With DFT (PBEsol), we obtain for Hf5Zr2C7 (I4/mmm) (-3% equibiaxial strain in (001)) a N(E) within ~0.4 eV of EF of 0.149 states/eV per atom, a strain energy of 46.38 meV atom⁻¹ and a mean in-plane stress (negative in compression) of -21.34 GPa.

With DFT (PBEsol), we obtain for ReMn5Pt2 (Amm2) (-2.4% uniaxial strain along [001], other dimensions held) an avg. NN distance rNN of 2.410 Å, a minimum distance from Pt to its nearest neighbors of 2.491 Å and a distance from platinum to the furthest atom in its first coordination sphere of 2.641 Å.

Calculations on HfNbO4 (P-4m2) (+2% biaxial strain in the (001) plane) with DFT (PBE) yield a (001) out-of-plane strain of -0.861 %.

Calculations on FePtNi6 (Pmm2) (biaxially strained by -1.5% in the (001) plane, cell otherwise fixed) with TPSS yield a calculated bandgap energy of 0.00 eV.

Calculations on Cd4Hg2S3Se3 (P3m1) with rSCAN (remark: doubtful: the gap is so narrow that the bands may be inverted) yield a directional harmonic mean hole mass ⟨1/mh*⟩⁻¹ of 0.183 m_e.

Calculations on rhombohedral perovskite LaAlO3 with DFT (PBE) yield an energy relative to the Pm-3m phase of -6.95 meV atom⁻¹.

With DFT (PBE), we obtain for a sheet of WSeTe (+1% biaxial strain in its plane) (remark: doubtful) an electron affinity χ of 4.21 eV.

Calculations on CePd2Ga2 (P4/nmm) with DFT (r2SCAN) yield a spin polarisation in the vicinity of the Fermi level of 54.49 % and a maximum local spin moment of 0.696 Bohr magnetons.

Calculations on Ta2NbSi6 (C222) (-1% equibiaxial strain in (001)) with DFT (PBEsol) yield a strain energy of 4.230 meV atom⁻¹ and a mean in-plane stress (negative in compression) of -4.595 GPa.

With PET-OMAD-S (machine-learned potential), we obtain for Mg2AgLi (Fm-3m) (at 8 GPa) a lowest zone-center optical phonon frequency (negative if imaginary) of 190.5 cm-1.

Calculations on Mn3Pt5SnSb (R-3m) with DFT (PBE) yield a maximum local spin moment of 3.900 Bohr magnetons.

With DFT (r2SCAN), we obtain for La2CoTiO6 (Fm-3m) (remark: not the ground state) a N(E) within ~0.2 eV of EF of 0.472 states/eV per atom, a spin polarisation in the vicinity of the Fermi level of -100 % and a maximum local spin moment of 2.570 Bohr magnetons. In the lab, La2CoTiO6 (P21/c) shows an ordered moment of 2.88 μB (for Co, 1.5 K, neutron powder diffraction).

With MACE-MPA-0 (machine-learned potential), we obtain for Ac2ZnSn (Fm-3m) an arithmetic mean of the Voigt and Reuss shear moduli of 12.04 GPa, an isotropic Young's modulus in the Voigt–Reuss–Hill (VRH) scheme of 32.55 GPa, an elastic stiffness constant C11 of 46.82 GPa, an elastic stiffness constant C12 of 31.52 GPa, an elastic stiffness constant C44 of 16.32 GPa and a Voigt-Reuss-Hill Poisson ratio ν_VRH of 0.352.

Calculations on Pd2CoNi (P-6m2) (constrained to the Fe2CoNi lattice) with SCAN yield a N(E) within ~0.2 eV of EF of 0.838 states/eV per atom, a mean Fermi velocity ⟨vF⟩ of 4.316 10⁵ m/s, a spin polarisation in the vicinity of the Fermi level of -68.69 % and a maximum local spin moment of 1.977 Bohr magnetons.

With DFT-LDA, we obtain for SiGe7 (P3m1) (-4.5% axial strain in the [0001] direction) a lowest zone-center optical phonon frequency (negative if imaginary) of 45.49 cm-1.

Calculations on BiSbTe3 (R3m) (+0.75% axial strain in the [1-100] direction) with PBE+D3(BJ) (remark: doubtful: the gap is so narrow that the bands may be crossed or inverted) yield a calculated bandgap energy of 0.05 eV.